Simulation summary

[GGA-PBEsol] Sn2CSi5 [Cmm2], at 4 GPa: volume = 19.4 Å³/atom
[GGA-PBEsol] ordered W0.75Mo0.25O3 [P4mm, No. 99], at p = 16 GPa (remark: doubtful): mean electron effective mass = 0.22 m_e
[GGA-PBEsol] HfSnO4 [Cmmm], -2.25% biaxial strain in the (001) plane, other dimensions held: mean distance to the nearest neighbour = 2.030 Å, shortest distance from O to its first shell of neighbours = 2.023 Å, longest distance from O to its first shell of neighbours = 2.059 Å
[LDA] As2S3, sheet, on the lattice of As2Se3: electron affinity = 5.13 eV
[LDA] GeSb2S2Te2, sheet, -0.8% biaxial strain in its plane (remark: doubtful): electron affinity = 5.66 eV
[rSCAN] cubic zinc telluride: volume = 28.6 Å³/atom; vs measured: volume = 28.22 Å³/atom (diffraction)
[PBE+D3(BJ)] 1T-platinum(IV) selenide [P-3m1, No. 164], -2% (0001) biaxial strain: volume = 19.6 Å³/atom; vs measured: unstrained PtSe2 (P-3m1): volume = 20.18 Å³/atom (diffraction)
[LDA+U] MgTiO3 [C2/c] (remark: doubtful): mean electron effective mass = 3.01 m_e
[GGA-PBE] CoRh [P-6m2, No. 187]: lattice constant a = 2.657 Å, lattice constant c = 4.198 Å, density = 10.47 g/cm³, mean distance to the nearest neighbour = 2.600 Å, shortest distance from Rh to another atom = 2.600 Å
[LDA] stannous sulfide (SnS), 2D sheet, under an in-plane biaxial strain of +1.5%: electron affinity = 3.45 eV
[GGA-PBEsol] GaAlPSb [Pmm2], on the lattice of GaAlAsSb: calculated smallest direct gap = 0.237 eV
[PBE+D3(BJ)] In3Lu [Pm-3m, No. 221] (remark: doubtful): density of states within about 0.2 eV of the Fermi level = 0.414 states/eV per atom
[PET-OMat-S (machine-learned potential)] GePbCSn [P3m1], +1.5% biaxial strain in the (0001) plane: volume = 25.2 Å³/atom
[PBE+U] Ca4Ni6MoO16 [Fmm2]: largest spin moment on one atom = 2.060 μB
[GGA-PBE] alpha-quartz GeO2 [P3221], +1.5% biaxial strain in the (11-20) plane, other dimensions held: mean electron effective mass = 0.43 m_e
[GGA-PBE] Au3Li [Pm-3m, No. 221]: volume = 16.9 Å³/atom; vs measured: volume = 15.68 Å³/atom (diffraction)
[LDA] Al8Co2MgCa [Cmmm, No. 65]: calculated band gap = 0.00 eV
[HSE] zirconium disulphide (ZrS2), 2D sheet: calculated smallest direct gap = 2.630 eV
[GGA-PBEsol] Co3LaB4O12 [R32, No. 155]: mean electron effective mass = 1.75 m_e
[GGA-PBE] SbNbO4 [Pnna, No. 52]: density = 5.400 g/cm³, mean distance to the nearest neighbour = 1.948 Å, lattice constant a = 5.668 Å, lattice constant b = 11.97 Å, lattice constant c = 5.050 Å, mean distance from the Sb site to its 4 nearest neighbours = 2.146 Å; vs measured: SbNbO4 (stibiocolumbite, Pna21): density = 5.68 g/cm³
[HSE06@PBE] ordered Sb2Se1.5Te1.5 [Pmn21, No. 31]: calculated smallest direct gap = 0.741 eV
[GLLB-SC] h-boron nitride [P63/mmc, No. 194] (remark: doubtful): hole mass (harmonic mean over directions) = 1.085 m_e
[AM05] zinc-blende gallium(III) antimonide [F-43m, No. 216]: shear modulus (Hill average) = 30.80 GPa, Young's modulus (Hill average) = 76.32 GPa, elastic constant C11 = 78.44 GPa, elastic constant C12 = 33.87 GPa, elastic constant C44 = 38.25 GPa, Poisson's ratio (Hill average) = 0.239; vs measured: shear modulus = 34.2 GPa (isotropic average of measured elastic constants), Young's modulus = 76 GPa (cubic, 298 K), C11 = 88.39 GPa (single crystal, 298 K), C12 = 40.26 GPa (zincblende, 298 K), C44 = 43.2 GPa (cubic), Poisson's ratio = 0.248 (isotropic average of measured elastic constants)
[GGA-PBEsol] Zn2HgSeTe2 [P3m1, No. 156], at p = 2 GPa: lattice constant a = 4.237 Å, lattice constant c = 10.50 Å, density = 6.768 g/cm³, mean distance to the nearest neighbour = 2.568 Å, shortest distance from Hg to its first shell of neighbours = 2.599 Å, longest distance from Hg to its first shell of neighbours = 2.735 Å
[GGA-PBEsol] Co2Ge [Pnma], +2% biaxial strain in the (010) plane: density of states within about 0.4 eV of the Fermi level = 1.089 states/eV per atom, spin polarisation near the Fermi level = -21.64 %, largest spin moment on one atom = 0.575 μB, mean in-plane stress, positive in tension = 5.860 GPa
[GGA-PBEsol] VGaC2 [P3m1, No. 156], -1% (0001) biaxial strain: volume = 11.8 Å³/atom
[r²SCAN] CdPb3S4 [Pmmm, No. 47], (001) plane strained biaxially by +2%, remaining dimensions unchanged: energy relative to the unstrained cell = 8.046 meV/atom, mean in-plane stress, positive in tension = 2.590 GPa
[PET-OMat-S (machine-learned potential)] TlVCSn [P3m1, No. 156]: elastic constant C11 = 47.49 GPa, elastic constant C12 = 39.09 GPa, elastic constant C13 = 49.58 GPa, elastic constant C33 = 118.6 GPa, elastic constant C44 = 4.02 GPa
[r²SCAN] MoHfN2 [P-3m1, No. 164], +2.25% [1-100] uniaxial strain: density of states within about 0.2 eV of the Fermi level = 0.341 states/eV per atom
[PET-MAD-S 1.6 (machine-learned potential)] InSc2N3 [I4/mmm, No. 139], -1% (001) biaxial strain: energy relative to the unstrained cell = 2.803 meV/atom, mean in-plane stress, positive in tension = -3.917 GPa
[PET-OMAD-S (machine-learned potential)] GaIn2PAs2 [P3m1, No. 156]: formation energy = -0.23 eV/atom
[GGA-PBEsol] MoReS2Te2 [P3m1, No. 156], (0001) plane strained biaxially by +1.6%, remaining dimensions unchanged: calculated band gap = 0.00 eV